Calculated properties

* c-BN, pressure: 6 GPa: DFT (PBE) low-frequency dielectric constant 7; vs observed: BN (zincblende, F-43m) at ambient pressure: static permittivity = 7.1
* CdFeSSe [Cm]: DFT (PBEsol) heat of formation -0.3 eV/atom
* CSi3O8 [C2/m]: DFT-LDA electron band mass 0.84 m_0
* CoPtAl5 [Cm]: EAM (force field) polycrystalline shear modulus in the Voigt-Reuss-Hill approximation 44.11 GPa, E_VRH 116.3 GPa, isotropic Poisson ratio (VRH) 0.319, aggregate compressional wave velocity V_P 5.212 km s⁻¹, aggregate shear-wave velocity V_S 2.688 km s⁻¹, Debye temperature from elastic constants 362.4 K
* berlinite AlPO4 [P3121]: SevenNet-l3i5 (machine-learned potential) cell volume per atom 14 Å^3/atom; vs observed: volume = 12.86 Å³/atom (diffraction)
* Co5BiO12 [C2/m]: PBE+D3(BJ) density 5.963 g/cm^3, mean distance to the closest neighbouring atom 1.905 angstrom, a 5.054 angstrom, b 8.754 angstrom, lattice constant c 8.917 angstrom, β (conventional cell) 100.9 deg
* AgGaSeS [I2_12_12_1]: PBE0@PBE calculated E_gap 2.5 eV; vs observed: AgGaSeS (alloy, I-42d): band gap = 2.33 eV (nanostructure, UV-vis absorption edge extrapolation)
* ZnCuSi [P-62m], in the ScCuSi lattice: r2SCAN meta-GGA density of states N(E) averaged over approximately E_F ± 0.2 eV 0.398 states/eV per atom
* GeSb4Te4 [P-3m1]: DFT-LDA heat of formation -0.1 eV/atom
* HfPt3Se8, isolated sheet, in-plane strain: +2.4%, biaxial: DFT (PBEsol) strain energy per atom 9.810 meV/atom, mean normal membrane stress (tension positive) 1.756 N/m
* TaSiC2 [P6_3mc]: TPSS density of states N(E) averaged over approximately E_F ± 0.2 eV 0.337 states/eV per atom
* C15 YAl2: SCAN calculated E_gap 0.0 eV; vs observed: band gap = 0 eV (a metal, no gap)
* BaSrZr2O6 [Amm2]: DFT (PBEsol) electron band mass 0.53 m_0
* Ta5TiN3 [Cm]: SCAN (remark: doubtful: it includes the strain energy of another functional's geometry) heat of formation -1.1 eV/atom
* NiTa2 [Fm-3m], uniaxially strained by +0.8% along [001]: PET-OMAD-S (machine-learned potential) strain energy per atom 0.172 meV/atom, tension-positive uniaxial stress 0.430 GPa
* MgCdZn2O4 [P3m1]: DFT (PBEsol) cell volume per atom 13 Å^3/atom